Simulation summary

crystal; space group; case; functional; remark; result; expt.
InGaTe3; P63/mmc; -; DFT (r2SCAN); -; "density 5.845 g/cm³; mean distance to the nearest neighbour 2.835 Å; lattice constant a 4.553 Å; lattice constant c 17.96 Å; mean distance from the Te site to its first shell of neighbours 2.917 Å"; -
aluminium nitride; P63/mmc; -; BLYP; -; volume 9.0 Å³/atom; AlN (P63mc): volume 10.43 Å³/atom (diffraction)
GaVCSn; P3m1; -; DFT (PBEsol); doubtful: it includes the strain energy of another functional's geometry; formation energy 0.51 eV/atom; -
YSc2InN4; P1; -; PBE0; -; calculated band gap 2.53 eV; -
In3Cu5O4; Cm; -1% isotropic strain within the (010) plane; DFT (PBEsol); -; "lattice constant a 5.849 Å; lattice constant b 6.254 Å; lattice constant c 10.14 Å; density 6.503 g/cm³; mean distance to the nearest neighbour 1.914 Å; shortest distance from O to its first shell of neighbours 1.779 Å"; -
Ge2Si5; Cm; at 1 GPa; DFT (PBEsol); -; "lattice constant a 16.89 Å; lattice constant b 3.885 Å; lattice constant c 9.491 Å; density 3.285 g/cm³; mean distance to the nearest neighbour 2.357 Å; shortest distance from Si to its first shell of neighbours 2.338 Å"; -
HfWCo2Si2; Pmc21; -; DFT (PBE); -; "lattice constant a 3.685 Å; lattice constant b 7.052 Å; lattice constant c 6.206 Å; density 11.05 g/cm³; mean distance to the nearest neighbour 2.395 Å"; -
WTi3O8; Cmmm; -; DFT (PBE); -; density of states within about 0.4 eV of the Fermi level 0.492 states/eV per atom; -
alpha-germanium monotelluride; -; -; DFT (PBEsol); without LO-TO splitting; highest zone-center phonon frequency 122 cm-1; highest zone-centre phonon 122 cm⁻¹ (rhombohedral, A1 mode, Raman)
Ga3Al3As5Sb; P3m1; +1% isotropic strain within the (0001) plane; PET-OMat-S (machine-learned potential); without LO-TO splitting; highest zone-center phonon frequency 359 cm-1; -
Na4CuPdF8; P-1; +1.2% isotropic strain within the (001) plane; r2SCAN+D3(BJ)-ATM; -; net magnetic moment 0.07 μB/atom; -
MnO; R-3m; -; DFT (PBE); -; largest spin moment on one atom 4.221 μB; ordered moment 4.7 μB (NaCl type, rhombohedrally distorted, for Mn)
RbK5Mn2O7; Pc; -; PBE+U; -; formation energy -1.75 eV/atom; -
Ga3AlO6; Cm; +3% biaxial strain in the (001) plane; DFT (PBE); -; mean electron effective mass 0.25 m_e; -
Sr2TiCrO6; P4/mmm; -; DFT (PBEsol); -; calculated band gap 0.00 eV; -
ordered Sb2Se0.75Te0.25; P3m1; -2.4% isotropic strain within the (0001) plane; DFT (PBEsol); -; "energy relative to the unstrained cell 7.490 meV/atom; mean in-plane stress, positive in tension -1.874 GPa"; -
tantalum(IV) telluride; Cmce; cell parameters taken from ReTe2; DFT (r2SCAN); -; density of states within about 0.4 eV of the Fermi level 0.545 states/eV per atom; -
TaRuPtCo; Pmmm; external pressure of 7.5 GPa; vdW-DF-cx; -; "density of states within about 0.2 eV of the Fermi level 0.665 states/eV per atom; mean Fermi velocity 3.896 10⁵ m/s"; -
ordered Sc0.5In0.5N; P3m1; -; DFT (PBEsol); -; calculated band gap 1.11 eV; -
GaFe3O6; R3; -; PET-OMat-S (machine-learned potential); without LO-TO splitting; highest zone-center phonon frequency 627 cm-1; -
Al2NP; P-6m2; -; rev-vdW-DF2; without LO-TO splitting; highest zone-center phonon frequency 735 cm-1; -
KCd4As3; R-3m; -; DFT (PBEsol); -; formation energy -0.21 eV/atom; -
BaSrZrTiO6; Pmm2; +1.5% biaxial strain in the (001) plane; DFT (r2SCAN); -; strain normal to the (001) plane -1.158 %; -
GeBi2Sb2Te7; P-3m1; (0001) biaxial strain, ε_∥ = -3.6%, ε_⊥ = 0; rev-vdW-DF2; -; "energy relative to the unstrained cell 28.61 meV/atom; mean in-plane stress, positive in tension -4.081 GPa"; -